PBEsol gives a v_Nb^{0} center (site 1 of 6) in triclinic WNb6C2N5 [P1, #1] (28-atom cell, from the pure elements) a formation enthalpy of 4.16 eV.

mBEEF predicts that a Sc_As center in cubic Cu3AsS4 [P-43m, #215] (1 in 4) (remark: doubtful: it includes the strain energy of another functional's geometry) has a substitution energy E_sub of -4.15 eV.

rev-vdW-DF2 gives monoclinic chromium phosphorus tetrasulfide [C2/m, #12] a calculated band-gap energy of 0.52 eV. In experiments on CrPS4 (C2/m), the optical gap is 1.4 eV (optical absorption edge).

LDA predicts that tetragonal GaIn2PSb2(100) surface [I-4m2, #119] (4.4 Å film) has a calculated band-gap energy of 0.81 eV.

r²SCAN predicts that a Ba_Cs center in cubic cesium thorium chloride Cs2ThCl6 [Fm-3m, #225] (1 in 8) has a net spin magnetisation per cell of 1 μB and a largest atomic spin magnetic moment of 0.207 μB.

HISS gives the (10-11) surface of Ti2Au2C [R-3m] (10.5 Å film) (remark: doubtful: it includes the strain energy of another functional's geometry) a surface energy of 1.70 J/m².

r²SCAN gives monoclinic barium hafnium oxide Ba2Hf3O8(110) surface [C2/m, #12] (11.4 Å film) an ionization potential of 5.13 eV.

HSEsol predicts that tetragonal intermetallic MnFePtNi3(110) surface [P4mm, #99] (5.6 Å film) has a WF of 4.50 eV.

PBEsol gives hexagonal intermetallic Zr2Fe3Rh [P63/mmc, #194] (remark: doubtful) a DOS within ~0.4 eV of EF of 0.997 states/eV per atom and a largest atomic spin magnetic moment of 1.559 μB.

PBEsol predicts that an Y_Ga^{0} center (5-fold site) in tetragonal intermetallic YGa6 [P4/nbm, #125] (28-atom cell) has a DOS within ~0.4 eV of EF of 0.326 states/eV per atom.

r²SCAN gives orthorhombic titanium molybdenum carbide Ti3MoC3(001) surface [Cmcm, #63] (8.6 Å film) a DOS within ~0.2 eV of EF of 0.242 states/eV per atom.

MVS predicts that a Ca_Na center in orthorhombic sodium silver fluoride NaAgF4 [Fmmm, #69] (1 in 4) has a net spin magnetisation per cell of 1 μB and a largest atomic spin magnetic moment of 0.152 μB.